DFT results

the study of adsorption in HSE06 (starting from r2SCAN+rVV10's structures) gives the (10-1) face of monoclinic BiS3Sc (space group P21/m) an oxygen adsorption energy calculated with the HSE06 hybrid functional of 1.54 eV, a sulfur adsorption energy calculated with the HSE06 hybrid functional of 0.43 eV and a HSE06 adsorption energy of O relative to that of S of 1.11 eV. r2SCAN+U, scaled to measurement predicts that orthorhombic magnesium selenite (space group Pnma) has a Mn²⁺ emission energy (r2SCAN+U) of 1.81 eV. HSE gives CuInS4Sn thiospinel (space group Imma) a computed E_g^dir of 1.53 eV and a computed band gap in the presence of spin-orbit coupling of 1.33 eV. Experimentally, CuInS4Sn (I-4) has a band gap of 1.4 eV (nanostructure, UV-vis absorption). Experimentally, CuInS4Sn (alloy, Fd-3m) has a band gap of 1.52 eV (UV-vis-NIR spectroscopy). RPBE gives the (110) surface of RbAg3Al2 (space group Cmcm) (remark: relaxed again to a volume 8% larger than its try's) an energy of oxygen adsorption with the revised Perdew–Burke–Ernzerhof (RPBE) functional of -1.827 eV, an energy of adsorption of OOH (GGA-RPBE) of 3.10 eV and a RPBE adsorption energy of O relative to that of OOH of -4.93 eV. r²SCAN gives orthorhombic AsInO3 (space group Pnma) an atomic volume of 12.5 Å^3/atom. DD-RSH-CAM with spin-orbit coupling gives triclinic CsSbSe2 (space group P-1) a computed energy gap of 2.74 eV. r²SCAN gives triclinic Al2Pd13 (space group P-1) a magnetization M of 0.00 Bohr magnetons per atom. HSE gives Ag2HgGeTe2S2 (space group C2) a computed E_g^dir of 0.86 eV and a computed band gap in the presence of spin-orbit coupling of 0.72 eV. DD-r2SCANH with spin-orbit coupling predicts that M'-yttrium orthotantalate has a difference between the lowest direct and fundamental band gaps (E_dir − E_g) in DD-r2SCANH of 0.42 eV. r²SCAN gives hexagonal Sc3In (space group P63/mmc) a density ρ of 4.48 g/cm³, an energy above the convex hull of competing phases of -24 meV/atom, a cohesive energy of 4.00 eV atom⁻¹ and an electronic DOS g(E_F) of 0.78 per eV per atom. When Sc3In (P63/mmc) is measured, the density is 4.38 g/cm³ (hexagonal). r2SCAN+rVV10 predicts that monoclinic F5SrY (space group C2/c) has a density ρ of 4.82 g/cm³, an energy above the convex hull of competing phases of 19 meV/atom and a cohesive energy of 5.97 eV atom⁻¹. G0W0@r2SCAN predicts that tetragonal BeCdO2 (space group I-42d) has a computed E_g^G₀W₀ of 3.42 eV. r²SCAN predicts that hexagonal As3Mn4Sb (space group P-6m2) has a maximum local magnetic moment of 3.79 μ_B, a saturation magnetic polarisation J_s of 1.17 T, an abs((N_↑ − N_↓)/(N_↑ + N_↓)) at E_F of 7 % and a FM stabilisation energy against the most favourable competing order of 40 meV per magnetic atom. r2SCAN+rVV10 gives the (10-12) face of NiAs-type vanadium monophosphide a work function φ of 4.60 eV. r²SCAN predicts that tetragonal EuPd2Si2 (space group I4/mmm) has a modulus of rigidity (G) of 52 GPa and an elastic modulus of 135 GPa. r²SCAN gives orthorhombic CaHo2N4Zr (space group Fmm2) a density ρ of 7.72 g/cm³ and an energy above the convex hull of competing phases of 33 meV/atom. GGA-PBEsol predicts that cubic NaO6Re2 (space group Fm-3m) has a ΔE_f of -1.78 eV atom⁻¹. r²SCAN gives orthorhombic B4Ir5Lu2 (space group Fmmm) an atomic volume of 13.5 Å^3/atom. r²SCAN gives a neutral Si vacancy in Hf2SiC (space group P63/mmc) a net moment change per monovacancy (ΔM_vac) of 0.00 μ_B. r2SCANh predicts that triclinic FeHgMg14O32Si8 (space group P-1) (remark: the magnetic order is undecided) has a magnetization M of 0.07 Bohr magnetons per atom. r2SCAN+rVV10 predicts that rhombohedral Se8SnTi4 (space group R-3m) (remark: the magnetic order is undecided) has a magnetization M of 0.15 Bohr magnetons per atom. r²SCAN predicts that the (100) face of monoclinic Cu3Li4Ni3O16Te2 (space group Cm) has a γ_surf of 0.85 J/m^2. r²SCAN predicts that ScPd4Cd3 (space group I4/mmm) has an atomic volume of 17.0 Å^3/atom. r2SCAN+U predicts that the (10-10) face of hexagonal MnO7P2 (space group P63/m) (remark: with the H2O split) has an E_ad of H2O on a metal(loid) cation of -1.61 eV. r²SCAN predicts that MnIr2Zn (space group Fm-3m) has a mean E_vac for a set of vacancies of 1.47 eV. r²SCAN predicts that orthorhombic AsSSc3 (space group Pnma) (remark: the magnetic order is undecided) has a magnetization M of 0.00 Bohr magnetons per atom. r²SCAN gives the (001) surface of HfTiRe (space group P4/nmm) (slab: large) an adsorption energy E_ads of F at the r2SCAN level of -2.665 eV. r²SCAN gives orthorhombic La2N3Zr (space group Immm) an elongation of the Wulff shape of 1.01, a flatness of the Wulff polyhedron of 1.056, a fraction of the Wulff shape covered by the predominant {hkl} family of 56 %, an area-weighted mean surface energy from the Wulff construction of 0.80 J/m^2, a nanoparticle formation energy (size 5 nm) of -1.502 eV atom⁻¹ and an ECS sphericity of 0.84. r²SCAN predicts that tetragonal F4K2Mg (space group I4/mmm) has an atomic volume of 14.7 Å^3/atom. r2SCAN+rVV10 predicts that cubic Cd7MgTe8 (space group F-43m) has an atomic volume of 34.4 Å^3/atom. r²SCAN gives triclinic Hf15O32V (space group P1) a ΔE_f of -3.71 eV atom⁻¹. r²SCAN gives trigonal Mg2Rh3Ti (space group P-3m1) a ΔE_f of -0.73 eV atom⁻¹.